crystal & symmetry & case & method & remark & result & measured \\
\hline
Cd5Se4Te & I-4 & (100) surface, 4.9 Å film & r2SCAN & - & calculated energy gap 1.78 eV & CdSe0.8Te0.2 (alloy, P63mc): band gap = 1.56 eV (film, optical absorption) \\
LaLuO3 & R-3 & (0001) surface, 10.2 Å film & HSE12s & - & EA 0.80 eV & - \\
Fe2CoPd3 & P4/mmm & (101) surface, 10.3 Å film & HSE06 & - & calculated energy gap 0.00 eV & - \\
rhombohedral Mn$_{3}$Ge$_{2}$ & R$\bar{3}$m, #166 & - & r2SCAN & doubtful & Voigt–Reuss–Hill shear modulus 69.50 GPa; modulus of elasticity (Hill average) 174.1 GPa; second-order elastic constant C$_{11}$ 238.3 GPa; second-order elastic constant C$_{12}$ 93.83 GPa; second-order elastic constant C$_{13}$ 50.72 GPa; second-order elastic constant C$_{33}$ 200.1 GPa & - \\